Simulation summary

| Formula | Space group | Case | experiment | Method | Remark | Highest optical phonon frequency at Γ [cm⁻¹] |
|---|---|---|---|---|---|---|
| wurtzite cadmium(II) telluride | P63mc | - | CdTe (F-43m): highest zone-centre phonon = 141 cm⁻¹ (Raman scattering) | PET-OMat-S+D3(BJ) (machine-learned potential) | without LO-TO splitting | 148 |
| hcp elemental cadmium | - | - | - | PBEsol | without LO-TO splitting | 95 |
| Cd2WMoO8 | P2 | - | - | PBE | without LO-TO splitting | 854 |
| SnPt2S6 | P-31m | - | - | rev-vdW-DF2 | without LO-TO splitting | 333 |
| Cs3AuS | P63/mmc | - | - | SevenNet-l3i5 (machine-learned potential) | doubtful: it relaxed to a cell whose proportions differ from the given one's by over 8%; without LO-TO splitting | 233 |
| TiAsCl | P3m1 | +1% biaxial strain parallel to (0001) | - | PBE+D3(BJ) | without LO-TO splitting | 318 |
| CdHgSeTe | P3m1 | -0.5% uniaxial deformation along [0001] | - | PBE+D3(BJ) | without LO-TO splitting | 171 |
| CdCl2 | R-3m | +3% shear strain between [0001] and [1-100] | - | LDA | without LO-TO splitting | 240 |
| Ga4P2AsSb | R3m | - | - | PET-OMat-S (machine-learned potential) | without LO-TO splitting | 346 |
| Mg3Ni3As4 | P-43m | - | - | MACE-MPA-0 (machine-learned potential) | without LO-TO splitting | 264 |
| YIn2BN4 | I4/mmm | - | - | MACE-MPA-0 (machine-learned potential) | without LO-TO splitting | 1028 |
| NbSnC2 | P-4m2 | - | - | PBEsol | without LO-TO splitting | 620 |